Calculated properties

r²SCAN+rVV10 run on Rh2Si2Se (space group Pnma) finished: volume per atom = 15.7 Å^3/atom
r2SCAN run on YGaMoO₆ (space group Pc) finished: volumetric mass density = 5.45 g/cm^3, decomposition energy ΔE_d (compound minus competing phases) = 156 meV per atom, E_coh per atom = 5.81 eV atom⁻¹
r2SCAN run on ordered Ga₁.₅Al₀.₅O₃ (space group P1̄) finished: volumetric mass density = 5.42 g/cm^3, decomposition energy ΔE_d (compound minus competing phases) = 4 meV per atom, E_coh per atom = 5.30 eV atom⁻¹
the Wannier-Mott model (on r²SCAN's masses and permittivity) run on Na₄CaCd₃Zr₂O₁₀ (space group P1) (remark: by the Wannier-Mott model) finished: calculated exciton binding energy included in the optical gap = 0.34 eV
r²SCAN+U run on Ni2NbO5 (space group P-1) finished: enthalpy of formation = -1.91 eV atom⁻¹
the learned potential PET-MAD, at its own relaxed structure and not DFT's run on Na3Hg2 (space group R-3m) finished: equilibrium volume predicted by a machine-learned interatomic potential = 25.00 Å^3/atom, ML-potential energy of formation for structures optimised with the same potential = -0.188 eV atom⁻¹, formation energy with respect to competing phases, with relaxations and energies from the same ML interatomic potential = 43 meV per atom; vs observed: Na3Hg2 (P42/mnm): volume = 28.31 Å³/atom (diffraction), formation enthalpy = -96 kJ/mol (298 K)
r2SCAN run on Mg₂CoH₇ (space group Fm3̄m) finished: calculated direct band gap = 1.69 eV
r2SCAN run on Cs₅Au₅HgBi₄ (space group C2/m) finished: net magnetization = 0.00 μB/atom
r2SCAN run on Nb₄CrMn₂Be₆ (space group R3̄m) finished: net magnetization = 0.00 μB/atom
r²SCAN+rVV10 run on NiSnSb2S6 (space group P21/c) finished: volume per atom = 21.7 Å^3/atom
r2SCAN run on Zr₆SnSi₂ (space group P4/mbm) finished: enthalpy of formation = -0.70 eV atom⁻¹
r2SCAN run on (101̄0) Ti₂MnSb₃ surface (space group P6₃/mmc) finished: surface formation energy = 1.00 J/m²
r²SCAN+rVV10 run on RhZrSbSe₅ (space group Pm) finished: enthalpy of formation = -0.83 eV atom⁻¹
r²SCAN+rVV10 run on Cs₈Rb₄TiPb₅Sn₃S₄ (space group P1) finished: net magnetization = 0.00 μB/atom
r²SCAN+rVV10 run on CoMnSe₃ (space group Pmn2₁) finished: largest atomic magnetic moment = 4.39 μ_B, net magnetization = 0.28 T, magnitude of the spin polarisation of the Fermi-level density of states = 100 %, energy gain of the FM state over the most stable alternative spin configuration = -27 meV per magnetic atom
r2SCAN run on Sc₅MgSi (space group P1̄) finished: volume per atom = 22.7 Å^3/atom